Calculated properties

W, (110) slab, d_slab = 17.9 Å / r2SCAN meta-GGA / density of electronic states g(E) within roughly 0.2 eV on either side of the Fermi level 0.540 states/eV per atom
Cu2Ni3Sn2 in C2/m, (001) surface, 9.7 Å film / GGA-PBE / density of electronic states g(E) within roughly 0.2 eV on either side of the Fermi level 0.694 states/eV per atom
Sb, (101̄1)-oriented film, thickness ~11 Å, As replacing the outermost Sb atoms / RPBE (remark: doubtful: a label or description may not fit the structure that was computed) / density of electronic states g(E) within roughly 0.2 eV on either side of the Fermi level 0.306 states/eV per atom
rhombohedral Fe-Pd compound FePd in R3̄m, #166 / GGA-PBE / density of electronic states g(E) within roughly 0.2 eV on either side of the Fermi level 0.910 states/eV per atom / average Fermi velocity 3.726 10⁵ m/s / near-E_F spin polarization -68.78 % / largest atomic spin magnetic moment 2.959 Bohr magnetons [observed: FePd (P4/mmm): ordered moment 3.01 μB (powder, for Fe, neutron diffraction at room temperature)]
tetragonal Fe-Co-Ni compound FeCo₂Ni₂ in I4/mmm, #139, (110) slab, d_slab = 3.5 Å / GGA-PBE / density of electronic states g(E) within roughly 0.2 eV on either side of the Fermi level 1.544 states/eV per atom / near-E_F spin polarization -75.94 % / largest atomic spin magnetic moment 2.911 Bohr magnetons
HfTe2 in P63mc, sheet, 2 layers / DFT-LDA / density of electronic states g(E) within roughly 0.2 eV on either side of the Fermi level 0.295 states/eV per atom
Ti4Al2CN in P-3m1, (10-10) surface, 13.1 Å film / GGA-PBE / density of electronic states g(E) within roughly 0.2 eV on either side of the Fermi level 0.663 states/eV per atom
orthorhombic tantalum boride (Ta₃B₄) in Immm, #71 / r2SCAN meta-GGA / density of electronic states g(E) within roughly 0.2 eV on either side of the Fermi level 0.244 states/eV per atom